Computed values

HSE06@PBE gives CsYCdSe3 (Cmcm) (+1% biaxial strain in the (010) plane) a theoretical bandgap energy of 2.95 eV. As measured, CsYCdSe3 (Cmcm) has an optical gap of 2.54 eV (for light along the 11.1 Å axis, at an unstated temperature, by optical absorption, on a single crystal). PBE+D3 gives Cu2AuAg (Pmm2) (-0.5% biaxial strain in the (001) plane) a density of states within about 0.2 eV of the Fermi energy of 0.280 states/eV per atom. DFT (PBEsol) gives rock-salt HfN (Fm-3m) (remark: doubtful) an average nearest-neighbour interatomic distance of 2.253 angstrom and a mean distance between the hafnium site and the 6 closest atoms of 2.253 angstrom. DFT-LDA predicts that ordered Zr0.4Ti0.6N (C2/m) (-0.75% biaxial strain in the (001) plane) has a density of states within about 0.2 eV of the Fermi energy of 0.377 states/eV per atom, an elastic strain energy of 2.168 meV per atom and an average in-plane normal stress (+ tensile, − compressive) of -4.678 GPa. DFT (PBEsol) predicts that Tl2Y2S3O (Pm) (+2% biaxial strain in the (001) plane) has a unit-cell parameter a of 6.762 angstrom, a b-axis lattice constant of 3.880 angstrom, a cell length c of 7.719 angstrom, a density of 6.004 g/cm^3, an average nearest-neighbour interatomic distance of 2.614 angstrom and a minimum first-shell distance around Y of 2.180 angstrom. r2SCAN meta-GGA predicts that NaLaHf2O6 (I-42m) (-1% biaxial strain in the (110) plane) has a theoretical bandgap energy of 4.53 eV. r2SCAN meta-GGA gives Re3Mn3In2C2 (P-4m2) (remark: not the ground state) a magnetization M of 1.03 μ_B/atom. PET-MAD-S 1.6 (machine-learned potential) predicts that PtPd2NiSi4 (Pm) has an atomic volume of 14.2 Å³/atom. DFT (PBEsol) gives ordered W0.75Mo0.25Si2 (C2/m) (-0.75% uniaxial strain along [100]) a density of states within about 0.4 eV of the Fermi energy of 0.123 states/eV per atom, an elastic strain energy of 1.085 meV per atom and a σ_uniaxial (tensile > 0) of -3.414 GPa. DFT (PBEsol) gives Ba2YNbO6 (Fm-3m) (+5.4% shear strain between [110] and [001]) (remark: doubtful) an average nearest-neighbour interatomic distance of 2.191 angstrom, a minimum first-shell distance around Ba of 2.887 angstrom and a maximum first-shell bond length around barium of 3.087 angstrom. r2SCAN meta-GGA gives a sheet of MoS2 (+2.4% biaxial strain in its plane) an ionisation energy of 5.93 eV. PBE+U gives Sr3MnTa2O9 (P-3m1) a largest local magnetic moment (spin contribution) of 4.580 Bohr magnetons.